KAg3Te2 (C2/m): calculated and measured properties

Volume
- calculated, r2SCAN: 27.99 Å³/atom
- calculated, PET-OMat-S+D3(BJ) (machine-learned potential): 26.47 Å³/atom
- calculated, PBEsol: 26.57 Å³/atom
- calculated, PET-MAD-S 1.6+D3(BJ) (machine-learned potential): 26.9 Å³/atom
- calculated, r²SCAN+rVV10: 27.08 Å³/atom
- calculated, HSEsol: 27.17 Å³/atom
- measured: 27.66 Å³/atom (diffraction)